First-principles data

Crystal & Space group & Case & Functional & Remark & Calculated E$_{g}$ [eV] & measured \\
\hline
NaBiW2O8 & I-4 & - & r2SCAN+rVV10 & - & 3.36 & NaBiW2O8 (alloy, I41/a): band gap = 3.47 eV (optical absorption) \\
MnWO4 & P2/c & - & r2SCAN+rVV10 & - & 1.61 & - \\
tetragonal InPtK$_{2}$ & No. 121 & - & DFT-HSE06 & - & 0.00 & - \\
orthorhombic NiCs$_{2}$As$_{4}$ & No. 66 & - & DFT-HSE06 & - & 0.62 & - \\
trigonal Pd$_{6}$NpSr$_{2}$ & No. 164 & - & DFT-PBE & - & 0.00 & - \\
SrLaNI2 & Ima2 & - & DFT-HSE06 & - & 3.02 & - \\
tetragonal Pb$_{4}$PdCs$_{4}$ & No. 86 & - & DFT-HSE06 & - & 0.77 & - \\
rhombohedral U$_{5}$C$_{3}$S$_{2}$ & No. 166 & - & DFT-r2SCAN & - & 0.00 & - \\
SO3Cl2 & P21 & - & rev-vdW-DF2 & - & 2.79 & - \\
tetragonal PtOsThSi$_{2}$ & No. 129 & - & DFT-r2SCAN & - & 0.00 & - \\
rhombohedral CrTlS$_{2}$ & No. 166 & - & DFT-HSE06 & - & 0.25 & - \\
rhombohedral HgK$_{4}$P$_{2}$ & No. 166 & - & DFT-HSE06 & - & 1.69 & - \\
tetragonal CoCsF$_{4}$ & No. 123 & - & r2SCAN+U & - & 2.75 & - \\
KSnSb & P63mc & - & DFT-HSE06 & - & 0.72 & optical gap = 0.54 eV (from a Tauc plot for an indirect gap, at an unstated temperature, by diffuse reflectance) \\
triclinic BGGSe & No. 1 & - & GW (G0W0 from r2SCAN) & - & 3.20 & BaGa2GeSe6 (alloy, R3): band gap = 2.22 eV \\
tetragonal Zn$_{2}$MnSr$_{2}$Sb$_{2}$O$_{2}$ & No. 139 & - & DFT-r2SCAN & - & 0.00 & - \\
tetragonal Cd$_{2}$SrSi$_{2}$ & No. 139 & - & DFT-r2SCAN & - & 0.00 & - \\
Ruddlesden-Popper Sr3Fe2O6 & I4/mmm & - & DFT-HSE06 & - & 3.35 & - \\
RbMn2Cl5 & P6/mmm & - & r2SCAN+U & - & 3.40 & - \\
magnesium aluminate spinel & - & - & DFT-HSE06 & - & 7.24 & - \\
tetragonal FeTi$_{4}$Si$_{3}$ & No. 140 & - & DFT-r2SCAN & - & 0.00 & - \\
orthorhombic Zn$_{2}$NBr & No. 33 & - & DFT-HSE06 & - & 3.30 & band gap = 3.28 eV \\
orthorhombic Ag$_{4}$CaSi$_{2}$ & No. 65 & treated as non-magnetic & DFT-r2SCAN & - & 0.00 & - \\
hexagonal lutetium chloride & No. 194 & - & DFT-HSE06 & - & 5.88 & - \\
triclinic PdAg$_{2}$Cl$_{5}$ & No. 2 & - & DFT-HSE06 & - & 0.63 & - \\
valentinite (antimony trioxide) & - & - & an optimally tuned hybrid with spin-orbit coupling & - & 3.33 & optical gap = 3.3 eV (orthorhombic) \\
Tl2PrAg3Te4 & Pnma & - & r2SCAN+rVV10 & 4f levels left out & 1.12 & - \\
tetragonal ScLuLi$_{2}$O$_{4}$ & No. 119 & - & DFT-HSE06 & - & 5.91 & - \\
monoclinic Ir$_{3}$Se$_{5}$I & No. 8 & - & r2SCAN+D4 & - & 0.26 & - \\
trigonal AuYTe$_{2}$ & No. 156 & - & DFT-HSE06 & - & 1.07 & - \\
triclinic NbMnNa$_{3}$O$_{5}$ & No. 2 & - & r2SCAN+U & - & 2.55 & - \\
monoclinic Mn$_{2}$Li$_{3}$CAs$_{2}$ & No. 12 & - & DFT-r2SCAN & - & 0.82 & - \\